Calculations on tetragonal ordered Hf0.2Ti0.8Ni3 (space group P4/m) with r2SCAN yield a total magnetic moment per atom of 0.00 μ_B/atom.
Calculations on cubic Co2Ni2BeSi3 (space group Pn-3m) with r2SCAN yield a total magnetic moment per atom of 0.00 μ_B/atom.
With r2SCAN, we obtain for Ba2ZnO2Cl2 (space group Cmce) a total magnetic moment per atom of 0.00 μ_B/atom.
With r2SCAN, we obtain for hexagonal Cu3S4 (space group P6_3/m) a total magnetic moment per atom of 0.00 μ_B/atom.
With r2SCAN+U, we obtain for cubic Cu3CdO4 (space group Pm-3n) a total magnetic moment per atom of 0.00 μ_B/atom.
With r2SCAN, we obtain for monoclinic SrPtSiO5 (space group C2/c) a total magnetic moment per atom of 0.00 μ_B/atom.
Calculations on tetragonal Mo4RuOsSi2 (space group P4mm) with PBEsol yield a total magnetic moment per atom of 0.00 μ_B/atom.
Calculations on Bi3SbTe6 (space group R-3m) with r2SCAN+rVV10 yield a total magnetic moment per atom of 0.00 μ_B/atom.
Calculations on monoclinic Ta2Mo2C3 (space group C2/m) with r2SCAN yield a total magnetic moment per atom of 0.00 μ_B/atom.
With r2SCAN, we obtain for cubic Ra2CeRuO6 (space group Fm-3m) a total magnetic moment per atom of 0.00 μ_B/atom.
Calculations on rhombohedral Sc3HfC2 (space group R-3m) with r2SCAN (remark: the magnetic order is undecided) yield a total magnetic moment per atom of 0.00 μ_B/atom.
With r2SCAN, we obtain for trigonal Ni3Pt8Be (space group P-3m1) a total magnetic moment per atom of 0.00 μ_B/atom.
With r2SCAN+U, we obtain for trigonal Mg6V2O9 (space group P-31m) (remark: the magnetic order is undecided) a total magnetic moment per atom of 0.24 μ_B/atom.
With r2SCAN, we obtain for Ni6SnSb (space group P-6m2) a total magnetic moment per atom of 0.00 μ_B/atom.
Calculations on orthorhombic BaSrSn (space group Pnma) with r2SCAN+rVV10 yield a total magnetic moment per atom of 0.00 μ_B/atom.
With r2SCAN, we obtain for orthorhombic NbIrSi2 (space group Pbam) a total magnetic moment per atom of 0.00 μ_B/atom.
Calculations on orthorhombic ordered Sc0.25Al0.75N (space group Amm2) with HSE06 yield a total magnetic moment per atom of 0.00 μ_B/atom.
With r2SCAN+rVV10, we obtain for tetragonal Ba3GeTe5 (space group I4/mcm) a total magnetic moment per atom of 0.00 μ_B/atom.
Calculations on HgBiAs (space group P3m1) with r2SCAN+rVV10 yield a total magnetic moment per atom of 0.00 μ_B/atom.
Calculations on monoclinic Sr2PaN3 (space group C2/m) with r2SCANh yield a total magnetic moment per atom of 0.00 μ_B/atom.
Calculations on orthorhombic CoNi3 (space group Cmmm) with r2SCAN yield a total magnetic moment per atom of 1.01 μ_B/atom. In the lab, CoNi3 (alloy, Fm-3m) shows a saturation moment per atom of 0.9625 μB (magnetic induction).
With r2SCAN, we obtain for Ta4Co3Au2 (space group I4/mcm) (remark: the magnetic order is undecided) a total magnetic moment per atom of 0.00 μ_B/atom.
With HSEsol, we obtain for triclinic Na20Ag4Ge7RuSe28 (space group P1) a total magnetic moment per atom of 0.00 μ_B/atom.
With r2SCAN+rVV10, we obtain for Y2CClF (space group R3m) a total magnetic moment per atom of 0.00 μ_B/atom.